First-principles data

With OFR2, we obtain for magnesium zinc oxide (Mg3ZnO4) (space group C2/m) (+1.5% biaxial strain in the (100) plane) a calculated direct band gap of 3.689 eV.

Calculations on tin carbide (Sn7C) (space group Pmm2) (+0.75% uniaxial strain along [001]) with SevenNet-l3i5 (machine-learned potential) yield a lowest zone-center optical phonon frequency (negative if imaginary) of 29.09 cm^-1.

With HSEsol, we obtain for GeSi2 (space group I4_1/amd) (+0.8% biaxial strain in the (001) plane) a calculated electronic band gap of 0.86 eV.

With rMGGAC, we obtain for Cs3RbTeHI (space group I4mm) (remark: doubtful) a directional harmonic mean hole mass ⟨1/mh*⟩⁻¹ of 2.440 mₑ.

Calculations on intermetallic Fe2Co (space group Fd-3m) with GGA-PBEsol yield a ρ_calc of 8.570 g/cm³, an avg. NN distance rNN of 2.400 Å, an a-axis lattice constant of 6.419 Å and a mean bond length between the Co site and its 16 nearest neighbours of 2.691 Å.

Calculations on cooperite (PtS) (+2% uniaxial strain along [100]) with DFT-LDA yield a mean atomic volume of 18.1 A^3/atom. Measurements on unstrained PtS (P42/mmc) find a volume of 18.36 Å³/atom (diffraction).

With GGA-PBEsol, we obtain for CuAu-ordered GaAlN2 (at 16 GPa) a directional harmonic mean hole mass ⟨1/mh*⟩⁻¹ of 0.564 mₑ.

Calculations on barium rhodium boride (BaRh3B2) (space group P6/mmm) with GGA-PBEsol yield a bulk modulus B0 of 195 GPa.